Calculated properties

r2SCAN meta-GGA run on Ba2CaMgAl2F14 in C2/c finished: average volume per atom = 13 Å³ per atom [observed: volume 12.85 Å³/atom (diffraction)]
r²SCAN+D4 run on GeSb4Se4 in P-3m1 finished: average volume per atom = 28 Å³ per atom
r²SCAN+rVV10 run on CdSiTe4Tl2 in I-42m, tetragonal finished: average volume per atom = 31 Å³ per atom
r2SCAN meta-GGA run on Fe2Cu2Ga in R-3m finished: average volume per atom = 12 Å³ per atom
r²SCAN+rVV10 run on C2Ge2La5 in Pbam, orthorhombic finished: average volume per atom = 25 Å³ per atom [observed: volume 27.27 Å³/atom (diffraction)]
r2SCAN meta-GGA run on Ag6MgS4 in P4_2/nmc, tetragonal finished: average volume per atom = 22 Å³ per atom
r2SCAN meta-GGA run on Fe7Mn in I4/mmm, tetragonal finished: average volume per atom = 12 Å³ per atom
optB86b-vdW run on Tl2O (thallium(I) oxide) in R-3m, rhombohedral finished: average volume per atom = 23 Å³ per atom [observed: volume 22.51 Å³/atom (diffraction)]
r2SCAN meta-GGA run on BaLaAuS3 in Pnma finished: average volume per atom = 29 Å³ per atom
r2SCAN meta-GGA run on NiSi3Th2 in Fmmm, orthorhombic finished: average volume per atom = 20 Å³ per atom
HSE06 hybrid DFT run on BCu2GaSe4 in I-4, tetragonal finished: average volume per atom = 20 Å³ per atom
r²SCAN+rVV10 run on Rb2Se3Zr in C2/c, monoclinic finished: average volume per atom = 34 Å³ per atom
r²SCAN+rVV10 run on K2Ag2GeSe4 in Fddd finished: average volume per atom = 27 Å³ per atom
r²SCAN+rVV10 run on FeI6Zr in P-31c, trigonal finished: average volume per atom = 37 Å³ per atom
r²SCAN+rVV10 run on Ba2O5W in Pnma, orthorhombic finished: average volume per atom = 15 Å³ per atom
r²SCANh run on MnS32Ti15 in R-3m, rhombohedral finished: average volume per atom = 20 Å³ per atom
r2SCAN meta-GGA run on BRh3 in Cmcm, orthorhombic finished: average volume per atom = 12 Å³ per atom
DFT (PBEsol) run on Sc5HfN4 in C2/m finished: average volume per atom = 14 Å³ per atom
r²SCAN+rVV10 run on Er8Eu7GdTe16 in R-3m, rhombohedral finished: average volume per atom = 30 Å³ per atom
r²SCAN+rVV10 run on Au2Ba in P6/mmm, hexagonal finished: average volume per atom = 28 Å³ per atom [observed: volume 27.44 Å³/atom (diffraction)]
r2SCAN meta-GGA run on Ba2MgO6Se in Fm-3m, cubic finished: average volume per atom = 13 Å³ per atom
r2SCAN meta-GGA run on Ga3Ge2O14SbSr3 in P321, trigonal finished: average volume per atom = 14 Å³ per atom
r²SCAN+rVV10 run on ScTe2 in P-3m1 finished: average volume per atom = 30 Å³ per atom
r²SCAN+rVV10 run on CaSc2O4 (calcium scandate) in Fd-3m, cubic finished: average volume per atom = 13 Å³ per atom [observed: CaSc2O4 (Pnma): volume 12.20 Å³/atom (diffraction)]